CrThSe3 (space group Pnma) was studied in r²SCAN, where its heat of formation equals -1.51 eV/atom.

Within r²SCAN, monoclinic CCd₂F₂N₂ (space group #10) is found to have a volume per atom of 14.8 Å^3/atom.

Within PBEsol, rock-salt CZr (space group #225) is found to have a volume per atom of 12.7 Å^3/atom. Experiment gives it a volume of 12.98 Å³/atom (298 K, diffraction).

monoclinic KSb (space group #14) was studied in r²SCAN, where its calculated bandgap energy equals 0.93 eV. In the lab, KSb (P21/c) shows a band gap of 0.9 eV.

Within r²SCAN, cubic AlIr₂Li (space group #225) is found to have a net spin moment of 0.00 μB per atom.

Within r²SCAN+rVV10, monoclinic Cr₅Ga (space group #12) is found to have a calculated bandgap energy of 0.19 eV.

trigonal Li₇Pb₂ (space group #164) was studied in r²SCAN, where its heat of formation equals -0.38 eV/atom.

Within r²SCAN, tetragonal Br₂Cu₃O₄Ra₂ (space group #139) is found to have a volume per atom of 22.1 Å^3/atom.

ZrNiC2 (space group P4/nmm) was studied in r²SCAN, where its heat of formation equals -0.34 eV/atom.

tetragonal RuSiTh (space group #109) was studied in r²SCAN, where its heat of formation equals -0.75 eV/atom.

Within PBE, monoclinic AsLaOS₂ (space group #14) is found to have a net spin moment of 0.00 μB per atom.

tetragonal CrMoO₆Sr₂ (space group #139) was studied in r²SCAN, where its volume per atom equals 12.0 Å^3/atom.

Within r²SCAN, tetragonal Mg₂Si₂Y (space group #123) is found to have a net spin moment of 0.00 μB per atom.

cubic Ba₂CrMnO₆ (space group #225) was studied in r²SCAN+U, where its maximum on-site magnetic moment equals 2.55 μB, its saturation magnetisation μ_0M_s equals 0.10 T, its magnitude of the spin polarization at the Fermi level equals 100 % and its magnetic energy difference ΔE = E_other − E_FM (lowest-energy other order) equals -74 meV per magnetic atom.

rhombohedral CaCl₃Rb (space group #167) (start: r²SCAN) was studied in G0W0 from r²SCAN, where its minimum direct gap from r²SCAN-based G₀W₀ equals 8.64 eV and its ΔE_g (direct minus fundamental, G0W0 from r²SCAN) equals 0.02 eV.

Within r²SCAN, hexagonal Rh₃V (space group #194) is found to have a net spin moment of 0.00 μB per atom.

Within G0W0 with the Bethe-Salpeter equation (from r²SCAN), monoclinic B₂Na₃Nb₃O₁₂ (space group #9) is found to have a calculated G0W0+BSE optical gap of 4.30 eV, a lowest direct exciton energy (G0W0+BSE) of 4.33 eV and a calculated exciton binding energy E_b accounted for in the optical band gap of 0.84 eV.

Within r²SCAN, monoclinic FeLu₂MnO₆ (space group #14) is found to have a calculated smallest direct band-gap energy E_g,dir of 0.50 eV.

Within r²SCAN, Sc2IrCd (space group Fm-3m) is found to have a calculated bandgap energy of 0.00 eV.

Within r²SCAN, monoclinic Be₂FO₄P (space group #4) is found to have a crystal density of 2.69 g/cc and a cohesive energy of 5.70 eV/atom.

Within r²SCAN+U+rVV10, orthorhombic BrCl₄CsTi₂ (space group #65) is found to have a volume per atom of 27.8 Å^3/atom.

Within r²SCAN, tetragonal K₂O₁₀Pu₃ (space group #139) (remark: the magnetic order is undecided) is found to have a maximum on-site magnetic moment of 3.23 μB, a saturation magnetisation μ_0M_s of 0.31 T, a magnitude of the spin polarization at the Fermi level of 100 % and a magnetic energy difference ΔE = E_other − E_FM (lowest-energy other order) of 0.0 meV per magnetic atom.

Within r²SCAN, rhombohedral CW (space group #166) is found to have a heat of formation of -0.12 eV/atom. As measured, CW (simple hexagonal metal sublattice, P-6m2) has a formation enthalpy of -41 kJ/mol, or -0.21 eV/atom (298 K).

Within r²SCAN, trigonal CaMn₂O₂S₂Sr (space group #156) is found to have a crystal density of 3.69 g/cc, an energy relative to competing phases of 12 meV/atom and a cohesive energy of 4.91 eV/atom.